DFT results

PBEsol predicts that orthorhombic lithium potassium sulfate (KLiSO4) in No. 33 (compare: mixture) has a V0 (PBEsol) of 14.01 Å^3/atom and an energy of formation ΔEf (GGA-PBEsol) of -1.977 eV/atom. In the lab, KLiSO4 (P63) shows a volume of 14.12 Å³/atom (diffraction).
r²SCAN predicts that the (1 1 1) surface of orthorhombic germanium diselenide (GeSe2) in No. 43 has a surface energy of 0.15 J/m2.
r2SCAN+rVV10 predicts that TlFeBr3 in Pnma has an average volume per atom of 27.3 Å^3/atom.
HSE06+D3 gives tetragonal I1 O2 Pb1 Sb1 in No. 107 a ΔHf of -1.07 eV/atom.